{"formula": "Nb5Ni2", "sg": "I4/mmm, tetragonal", "case": "external pressure of 16 GPa", "xc": "DFT (PBEsol)", "cell volume per atom [Å3/atom]": 14.5}
{"formula": "LiGaSe2 (lithium gallium selenide)", "sg": "P-4m2, tetragonal", "measured": "LiGaSe2 (Pna21): band gap 3.34 eV (single crystal, 298 K)", "xc": "HSE06 hybrid DFT", "theoretical smallest valence-to-conduction band gap at the same k-point [eV]": 2.357}
{"formula": "MgZn2WN4", "sg": "I-42m, tetragonal", "xc": "PET-MAD-S 1.6 (machine-learned potential)", "stiffness matrix element C44 [GPa]": 91.57, "isotropic Poisson ratio (VRH)": 0.294, "aggregate compressional wave velocity VP [km s⁻¹]": 5.934, "transverse wave speed cT in a polycrystalline solid [km s⁻¹]": 3.205, "Debye temperature from elastic constants [K]": 461.0}
{"formula": "cubic lead zirconate", "sg": "Pm-3m, cubic", "measured": "PbZrO3 (Pbam): volume 14.25 Å³/atom (300 K, diffraction)", "xc": "DFT-LDA", "cell volume per atom [Å3/atom]": 13.9}
{"formula": "Sc4Pd2AgIn", "sg": "R-3m, rhombohedral", "case": "-1% (11-20) biaxial strain", "xc": "r2SCAN meta-GGA", "electronic DOS in a window of about ±0.2 eV centered on the Fermi energy [states/eV per atom]": 0.626, "strain energy per atom [meV atom⁻¹]": 1.900, "⟨σ∥⟩ (tension positive) [GPa]": -1.530}
{"formula": "SnW3S7Te", "sg": "P3m1, trigonal", "xc": "r2SCAN meta-GGA", "remark": "doubtful: the gap is so narrow that the bands may be crossed or inverted", "theoretical smallest valence-to-conduction band gap at the same k-point [eV]": 0.506}
{"formula": "Ba3CaTi4O10", "sg": "I4/mmm", "xc": "MACE-MPA-0 (machine-learned potential)", "stiffness matrix element C44 [GPa]": 46.70, "isotropic Poisson ratio (VRH)": 0.310, "aggregate compressional wave velocity VP [km s⁻¹]": 6.027, "transverse wave speed cT in a polycrystalline solid [km s⁻¹]": 3.163, "Debye temperature from elastic constants [K]": 430.6}
{"formula": "Mg4Ga2N", "sg": "I41/amd", "xc": "optB88-vdW", "electronic DOS in a window of about ±0.4 eV centered on the Fermi energy [states/eV per atom]": 0.153}
{"formula": "SrAg2S2", "sg": "I4/mmm, tetragonal", "xc": "r2SCAN meta-GGA", "remark": "doubtful", "hole eff. mass (directional harmonic avg.) [m₀]": 0.667}
{"formula": "SnSiSSe3", "sg": "P2_1/m, monoclinic", "xc": "PET-OMAD-S+D3(BJ) (machine-learned potential)", "remark": "doubtful: it relaxed to a cell whose proportions differ from the given one's by over 8%", "bulk modulus [GPa]": 46}
{"formula": "GaAl2Se3", "sg": "C2/m, monoclinic", "xc": "r²SCAN-L", "remark": "doubtful: it includes the strain energy of another functional's geometry", "E_f [eV per atom]": -0.76}
{"formula": "Hg9Li", "sg": "Pmmm, orthorhombic", "case": "at the lattice parameters of Ag9Li", "xc": "DFT (PBEsol)", "average distance from each atom to its closest neighbor [angstrom]": 2.758, "⟨d⟩ from the Hg site to its 12 NNs [angstrom]": 2.866}
{"formula": "MgCd2Sn2Se5", "sg": "R3m, rhombohedral", "case": "ordered R3m structure with 30% unlike-atom pairs", "xc": "PET-OMAD-S (machine-learned potential)", "Hill shear modulus [GPa]": 24.58, "VRH Young's modulus [GPa]": 64.68, "stiffness matrix element C11 [GPa]": 87.91, "stiffness matrix element C12 [GPa]": 37.65, "stiffness matrix element C13 [GPa]": 46.81, "stiffness matrix element C33 [GPa]": 88.89}
{"formula": "Ta4Pd", "sg": "I4/m, tetragonal", "case": "external pressure of 7.5 GPa", "xc": "HSE06 hybrid DFT", "theoretical electronic band gap [eV]": 0.00}
{"formula": "Hg2ZnTe3", "sg": "P-3m1, trigonal", "xc": "DFT-LDA", "cell volume per atom [Å3/atom]": 25.3}
{"formula": "TiV3In2Ge2", "sg": "P3m1, trigonal", "xc": "HSE06 hybrid DFT", "E_f [eV per atom]": 0.08}
{"formula": "C12H16CdN2S8", "sg": "C2/m, monoclinic", "case": "+1.6% biaxial (010) strain at constant perpendicular cell length", "xc": "r²SCAN+D3(BJ)", "theoretical smallest valence-to-conduction band gap at the same k-point [eV]": 1.601}
{"formula": "Na2ScTiO4", "sg": "P2/m, monoclinic", "case": "+1.6% (001) biaxial strain", "xc": "TASK", "largest local magnetic moment (spin contribution) [μB]": 0.912}
{"formula": "Ru4PtGa5", "sg": "P4/mmm, tetragonal", "xc": "r2SCAN meta-GGA", "electronic DOS in a window of about ±0.2 eV centered on the Fermi energy [states/eV per atom]": 0.648}
{"formula": "Rh3PtCu3", "sg": "R3m", "xc": "DFT (PBEsol)", "electronic DOS in a window of about ±0.2 eV centered on the Fermi energy [states/eV per atom]": 1.367}
{"formula": "RbBrF2", "sg": "R-3m, rhombohedral", "xc": "HSE06 hybrid DFT", "theoretical electronic band gap [eV]": 4.63}
{"formula": "CrPt2In", "sg": "P4/mmm, tetragonal", "xc": "MACE-MPA-0 (machine-learned potential)", "cell volume per atom [Å3/atom]": 16.4}
{"formula": "In2Sn2O5", "sg": "P-3m1, trigonal", "xc": "TM", "theoretical electronic band gap [eV]": 0.00}
{"formula": "CrB2 (chromium diboride)", "sg": "R-3m, rhombohedral", "case": "+2.4% biaxial (10-10) strain at constant perpendicular cell length", "xc": "SevenNet-0 (machine-learned potential)", "strain energy per atom [meV atom⁻¹]": 15.59, "⟨σ∥⟩ (tension positive) [GPa]": 12.66}